La3PI3 (I4132): theory against experiment

Volume
- calculated, r2SCAN+rVV10: 34.53 Å³/atom
- calculated, r²SCAN: 35.36 Å³/atom
- experiment: 34.27 Å³/atom (diffraction)